Task: estimate the MACE-MPA-0 (machine-learned potential) result for LiSbTe2 (R-3m, no. 166).
Answer: minimum optical phonon frequency ω_min at the Γ point (imaginary modes negative) 40.22 1/cm

Task: estimate the SevenNet-0 (machine-learned potential) result for YScGaN3 (Imm2, no. 44).
Answer: minimum optical phonon frequency ω_min at the Γ point (imaginary modes negative) 39.18 1/cm

Task: estimate the r2SCAN result for a 2D slab of PdTe2 (palladium ditelluride).
Answer: minimum optical phonon frequency ω_min at the Γ point (imaginary modes negative) 66.02 1/cm

Q: What does PBEsol give for ZrSiC2 (P63mc)?
A: The minimum optical phonon frequency ω_min at the Γ point (imaginary modes negative) is 41.90 1/cm.

Task: estimate the SevenNet-0 (machine-learned potential) result for PtNi3Si2 (P-3m1, no. 164).
Answer: minimum optical phonon frequency ω_min at the Γ point (imaginary modes negative) 88.85 1/cm

Task: estimate the PET-MAD-S 1.6 (machine-learned potential) result for InBN2 (P-4m2) (+1.5% uniaxial strain along [110]).
Answer: minimum optical phonon frequency ω_min at the Γ point (imaginary modes negative) 241.9 1/cm

Task: estimate the RPBE result for ordered Sn0.5Ge0.25Si0.25 (P3m1, no. 156) (pressurized to 1.5 GPa).
Answer: minimum optical phonon frequency ω_min at the Γ point (imaginary modes negative) 39.20 1/cm

Q: What does PBEsol give for ordered PbTi0.5Zr0.5O3 (I4mm, no. 107)?
A: The minimum optical phonon frequency ω_min at the Γ point (imaginary modes negative) is -25.75 1/cm, the relative permittivity εr (electronic contribution, averaged over directions) is 6.876, the zero-frequency electronic refractive index (directional average) is 2.622 and the Δn (ne − no) is -0.062.
Experimentally, PbTi0.5Zr0.5O3 (alloy, P4mm) has a refractive index of 2.54 (film, ellipsometry at 633 nm). Experimentally, PbTi0.5Zr0.5O3 (perovskite, P4mm) has an electronic permittivity of 5.64 (film, spectroscopic ellipsometry).

Q: What does PBE give for ordered LiTa0.5Nb0.5S3 (R3, no. 146)?
A: The minimum optical phonon frequency ω_min at the Γ point (imaginary modes negative) is 63.75 1/cm.

Q: What does LDA give for ordered HgS0.25Se0.25Te0.5 (P-42m, no. 111)?
A: The minimum optical phonon frequency ω_min at the Γ point (imaginary modes negative) is 21.39 1/cm.

Q: What does r2SCAN give for TiS (titanium monosulfide) (P-6m2, no. 187) (+2% [0001] uniaxial strain)?
A: The minimum optical phonon frequency ω_min at the Γ point (imaginary modes negative) is 302.4 1/cm.

Task: estimate the SevenNet-l3i5 (machine-learned potential) result for TaV2WO8 (Cmm2) (remark: not the ground state; doubtful: it relaxed to a cell whose proportions differ from the given one's by over 8%).
Answer: minimum optical phonon frequency ω_min at the Γ point (imaginary modes negative) 64.08 1/cm